In the lab, O2Ti (P42/mnm) shows a volume of 10.41 Å³/atom (diffraction). According to Buckingham (force field), O2Ti (Pnma) (remark: doubtful: it relaxed to a cell whose proportions differ from the given one's by over 8%) has an atomic volume of 17.2 Å3/atom.
At the DFT-PBE level, BeNi (R-3m) shows an atomic volume of 8.9 Å3/atom.
At the PBE+D3(BJ) level, Se5TaV (Pm) shows an atomic volume of 27.5 Å3/atom.
At the GFN1-xTB (tight binding) level, AlGaP2 (P-4m2) shows an atomic volume of 21.9 Å3/atom.
At the PET-OMAD-S (machine-learned potential) level, AlIn5P6 (P31m) shows an atomic volume of 24.5 Å3/atom.
Measurements on NSc (Fm-3m) find a volume of 10.94 Å³/atom (diffraction). According to DFT-PBEsol, layered hexagonal NSc has an atomic volume of 13.2 Å3/atom.
According to MACE-MPA-0 (machine-learned potential), HfN2V (P-6m2) has an atomic volume of 10.2 Å3/atom.
According to DFT-PBEsol, Au4La3Sn4 (Immm) has an atomic volume of 24.2 Å3/atom.
According to PET-OMat-S (machine-learned potential), CInN3Zr3 (P4/mmm) has an atomic volume of 12.6 Å3/atom.
At the rVV10 level, Ge6SSe6Sn2Te (Cm) shows an atomic volume of 26.3 Å3/atom.
According to PBE+D3(BJ), V2W2S7Se (Pm) has an atomic volume of 17.2 Å3/atom.
According to DFT-PBE, cubic AlP has an atomic volume of 20.9 Å3/atom.
According to DFT-PBE, Ba2TiNbO6 (Fm-3m) has an atomic volume of 13.7 Å3/atom.
At the DFT-r2SCAN level, In2Ga6P6SbAs (P1) shows an atomic volume of 22.8 Å3/atom.
According to DFT-r2SCAN, Al3AsNP (P3m1) has an atomic volume of 17.6 Å3/atom.
According to DFT-PBEsol, LaO3Y (P3m1) has an atomic volume of 14.6 Å3/atom.
According to PBE+D3(BJ), AlB3N4 (P-43m) has an atomic volume of 7.0 Å3/atom.
As measured, RhTe2 (Pa-3) has a volume of 22.27 Å³/atom (diffraction). According to DFT-PBEsol, RhTe2 (Pnnm) has an atomic volume of 23.7 Å3/atom.
According to SevenNet-0 (machine-learned potential), AlInN6Sc2Y2 (C2) has an atomic volume of 12.4 Å3/atom.
At the DFT-PBEsol level, Mo2Ti (Fmmm) shows an atomic volume of 15.4 Å3/atom.
According to SevenNet-l3i5 (machine-learned potential), KNaTa2O6 (Pmm2) has an atomic volume of 12.9 Å3/atom.
At the DFT (LDA) level, Fe3Ni5 (P2/m) shows an atomic volume of 10.3 Å3/atom.
According to PBE+D3(BJ), Hf2Se3Te (Cm) has an atomic volume of 25.5 Å3/atom.
According to DFT-r2SCAN, O4SiSn (Pmmm) has an atomic volume of 10.1 Å3/atom.